First-principles data

compound & symmetry & case & functional & remark & result & measured \\
\hline
Sr$_{8}$GaHg$_{7}$ & I4/mmm, #139 & two dopants in close proximity & PET-MAD-S 1.6 (machine-learned potential) & - & interaction energy of the pair (negative for attraction) 0.037 eV & - \\
PbGeSi$_{4}$N$_{8}$ & Pm, #6 & - & PBE+D3(BJ) & doubtful: it includes the strain energy of another functional's geometry & energy of formation -0.48 eV per atom & - \\
MoReS$_{4}$ & Cm, #8 & - & PET-OMAD-S (machine-learned potential) & doubtful: it includes the strain energy of another functional's geometry & energy of formation -0.68 eV per atom & - \\
FeCo$_{2}$Pt & Pmmm, #47 & - & EAM (force field) & - & volume 11.8 Å³ per atom & - \\
Pt$_{2}$S$_{3}$Te & P3m1, #156 & $\mathrm{As_{S}}$ center (site 2 of 3), substitution level 1/12 & MS2 & doubtful: it includes the strain energy of another functional's geometry & substitution energy 0.07 eV & - \\
Nb4ZnAg2Al6Si3 & Pmm2 & - & GGA-PBE & - & computed band gap 0.00 eV & - \\
C & C2/m, #12 & neutral $\mathrm{V_{C}}$ center (site 2 of 2), 36-atom supercell, elemental reference states & AIREBO (force field) & doubtful: it includes the strain energy of another functional's geometry & defect formation energy 7.72 eV & - \\
YTaO$_{4}$ & P2$_{1}$, #4 & - & r2SCAN meta-GGA & doubtful: it includes the strain energy of another functional's geometry & energy of formation -3.52 eV per atom & YTaO4 (M' monoclinic, P2/c): formation enthalpy -2067 kJ/mol (powder, 298 K, oxide melt solution calorimetry with literature oxide enthalpies) \\
Sc$_{3}$InN$_{4}$ & Pm$\bar{3}$m, #221 & neutral $\mathrm{V_{N}}$ center (next to 6 Sc), 32-atom host supercell & GGA-PBE & doubtful & net spin moment of the cell 0.196 μB; largest spin moment on one atom 0.013 μB & - \\
Ba$_{2}$ZnBiSb & Ima2, #46 & - & PET-OMAD-S (machine-learned potential) & - & volume 35.6 Å³ per atom & - \\
PdPtGe & Pm, #6 & - & revTPSS & - & volume 15.0 Å³ per atom & - \\
Zn$_{3}$CdTe$_{4}$ & P$\bar{4}$3m, #215 & - & PBEsol+D3(BJ) & - & energy of mixing from ZnTe and CdTe in the F-43m structure 6.092 meV/atom & - \\